First-principles data

At the PBEsol level, Ti4In2CO (No. 164) shows a volume of 14.3 Å³ per atom.
At the PET-OMAD-S (machine-learned potential) level, AgCu5Sn2 (No. 6) (ε_[100] = +0.75%, uniaxial) shows a volume of 14.6 Å³ per atom.
According to PBEsol, Mn5PtNi4 (No. 123) has a volume of 12.3 Å³ per atom.
According to PET-OMat-S+D3(BJ) (machine-learned potential), In2SSe2 (No. 164) (+2% isotropic strain within the (0001) plane) has a volume of 24.9 Å³ per atom.
According to r2SCAN, SrCaNb2O6 (P4/mmm) has a volume of 13.0 Å³ per atom.
At the PBEsol level, BaFe2P2I2 (No. 71) (antiferromagnetic order between adjacent (001) planes) shows a volume of 25.8 Å³ per atom.
According to PBE+D3, InGaAl2N4 (No. 82) (P = 5 GPa) has a volume of 11.7 Å³ per atom.
As measured, unstrained SiO2 (P3221) has a volume of 12.55 Å³/atom (diffraction). According to r2SCAN, SiO2 (P3121) (+2.4% biaxial strain in the (0001) plane) has a volume of 13.2 Å³ per atom.
At the PET-MAD-S 1.6+D3(BJ) (machine-learned potential) level, Hf3ZrSe5Te3 (No. 6) (-1.5% isotropic strain within the (001) plane) shows a volume of 26.6 Å³ per atom.
According to PBE, LuYO3 (No. 156) (+2% isotropic strain within the (0001) plane) has a volume of 13.6 Å³ per atom.
According to rigid-ion Morse (force field), SnGeO4 (No. 65) (+2% isotropic strain within the (001) plane) has a volume of 10.9 Å³ per atom.
At the PBE+D3(BJ) level, CuPt-type InGaP2 (+3% isotropic strain within the (0001) plane) shows a volume of 24.0 Å³ per atom.
As measured, MgSiO3 (Pbca) has a volume of 10.41 Å³/atom (diffraction). At the r2SCAN level, magnesium metasilicate (No. 44) shows a volume of 8.6 Å³ per atom.
At the PBE level, BiCoO3 (P4mm) (at 5 GPa) shows a volume of 11.4 Å³ per atom.
According to PBEsol, MgSnSe2 (Pmn21) (remark: doubtful: the cell's symmetry or starting geometry may have kept it from a lower structure) has a volume of 28.6 Å³ per atom.
At the PBE level, CaPbZr2O6 (No. 38) shows a volume of 14.2 Å³ per atom.